compound & symmetry & system & functional & remark & result & expt. \\
\hline
LiLa₂FeO₆ & No. 148 & - & SCAN+rVV10 & not the ground state & max. atomic spin moment ms 2.449 Bohr magnetons & - \\
Mn3Cu3Se8 & R-3m & - & HISS & - & max. atomic spin moment ms 3.862 Bohr magnetons & - \\
CuSO₄(1 0 1) surface & No. 112 & film thickness 11.8 Å & HSE06 & - & max. atomic spin moment ms 0.812 Bohr magnetons & - \\
Pb2FeTaO6 & I4/m & - & HSE06 & not the ground state & max. atomic spin moment ms 4.209 Bohr magnetons; directionally averaged hole effective mass (harmonic mean) 0.459 mₑ & Pb2FeTaO6 (alloy, R3m): ordered moment 3.08 μB (for Fe, 10 K, neutron powder diffraction) \\